Simulation summary

formula; space group; system; method; remark; result; experiment
InSc2LuN; P4/mmm; -; WC; -; V/N 18.1 Å³/atom; -
Cu4PdSc; F-43m; -; r2SCAN; -; E_form -0.36 eV/atom; -
ZrMgN2; R-3m; (0001) biaxial strain, ε = -3%; PBEsol; -; "strain energy 34.86 meV per atom; average of the two in-plane principal stresses (tension taken as positive) -17.06 GPa"; -
ZnCd3Te4; Cm; -; BEEF-vdW; -; E_form -0.44 eV/atom; -
BiGa2Sb; P-4m2; -; PBEsol; -; "transverse wave speed cT in a polycrystalline solid 1.946 km/s; Debye temperature (elastic) 207.4 K"; -
TaInS2; P-6m2; +2.4% uniaxial strain along [0001]; WC; -; V/N 20.8 Å³/atom; -
Lu2Mn3NiSi4; C222; -; MACE-MPA-0 (machine-learned potential); -; "arithmetic mean of the Voigt and Reuss shear moduli 65.73 GPa; E_Hill 166.3 GPa; Poisson's ratio from the Hill-averaged bulk and shear moduli 0.265; polycrystalline longitudinal elastic wave velocity vl 5.231 km/s; transverse wave speed cT in a polycrystalline solid 2.958 km/s; Debye temperature (elastic) 395.7 K"; -
SnAu4La; P6/mmm; -; WC; -; density of states within about 0.2 eV of the Fermi energy 0.491 states/eV per atom; -
Ga2AsSb; P3m1; at a pressure of 8 GPa; r2SCAN; -; calculated VBM–CBM gap 0.00 eV; GaAs0.5Sb0.5 (alloy, F-43m) at ambient pressure: band gap 0.81 eV
Pb2Cd2PSb3; C2; -; PBEsol; -; V/N 33.2 Å³/atom; -
NbKO3; R-3; -; r2SCAN; without LO-TO splitting; highest phonon wavenumber at q = 0 (without LO–TO splitting) 788 cm^-1; NbKO3 (orthorhombic perovskite, Amm2): highest zone-centre phonon 600 cm⁻¹ (ceramic, 300 K, Raman)
hexagonal WSi2; P6222; -; r2SCAN+rVV10+SOC; -; V/N 13.3 Å³/atom; WSi2 (I4/mmm): volume 13.48 Å³/atom (diffraction)
Lu2ZrInO; P4/mmm; -; MACE-MPA-0 (machine-learned potential); -; V/N 20.1 Å³/atom; -
Hg3Cd5S8; R3m; -; HSE12s+SOC; -; calculated VBM–CBM gap 1.34 eV; -
RaMgSbH; P3m1; -; HSE06; -; "crystal density 5.714 g/cm3; average distance from each atom to its closest neighbor 2.365 Å; cell parameter a 4.807 Å; c lattice constant 5.417 Å; average nearest-neighbor distance at the 3-coordinate Sb site 2.825 Å"; -
Zr4S2Se5Te; P3m1; using the Sn4S2Se5Te cell parameters; rVV10; -; lowest Γ-point phonon frequency excluding acoustic modes (imaginary reported as negative) 16.75 cm^-1; -
PdNb2; P4/nmm; -; WC; -; E_form -0.23 eV/atom; -
Pb5SnS2Te4; Cm; -; HSE06; -; V/N 32.1 Å³/atom; -
Al6As5Sb; P-4m2; at 2 GPa; PBEsol; -; "lowest Γ-point phonon frequency excluding acoustic modes (imaginary reported as negative) 51.25 cm^-1; directionally averaged lattice thermal conductivity κL at 300 K 31.42 W/m·K; κph(300 K) perpendicular to the c axis 35.61 W/m·K; c-axis lattice thermal conductivity at 300 K 23.03 W/m·K; κl,avg (300 K, no isotope scattering) 31.60 W/m·K"; -
PtNaPS4; I4/mcm; -; HSE06; -; "directional harmonic mean hole mass ⟨1/mh*⟩⁻¹ 1.385 m0; arithmetic mean of the Voigt and Reuss shear moduli 12.17 GPa; E_Hill 30.77 GPa; C11 18.71 GPa; C12 12.50 GPa; C13 7.73 GPa"; -
Hf3SeS2; Cmcm; -; PBEsol; -; bulk elastic modulus 153 GPa; -
MoW3C4; Amm2; -; r2SCAN; -; V/N 10.4 Å³/atom; -
InCdSbTe; R3m; -; HSE06; -; E_form -0.40 eV/atom; -
HgCdSe2; R3m; -; rVV10; without LO-TO splitting; highest phonon wavenumber at q = 0 (without LO–TO splitting) 179 cm^-1; -
Sc2HfRu2; P-3m1; -; r2SCAN; -; lowest Γ-point phonon frequency excluding acoustic modes (imaginary reported as negative) 121.9 cm^-1; -
BTaO4; F-43m; -; r2SCAN; without LO-TO splitting; highest phonon wavenumber at q = 0 (without LO–TO splitting) 1163 cm^-1; -
Al2AgAu2La; P-3m1; -; SevenNet-l3i5 (machine-learned potential); without LO-TO splitting; highest phonon wavenumber at q = 0 (without LO–TO splitting) 230 cm^-1; -
Sr2SeTe; P4/mmm; -; LDA; -; E_form -2.02 eV/atom; -
Ag2LiRbTe2; P-3m1; -; PBEsol; without LO-TO splitting; highest phonon wavenumber at q = 0 (without LO–TO splitting) 231 cm^-1; -
PtRuMoW; Pmmm; -; LDA; without LO-TO splitting; highest phonon wavenumber at q = 0 (without LO–TO splitting) 212 cm^-1; -
Cs2AgAlCl6; Fm-3m; -; r2SCAN+D3(BJ); -; V/N 26.2 Å³/atom; -
SnB2Se4; I422; -; PET-OMat-S (machine-learned potential); -; V/N 22.1 Å³/atom; -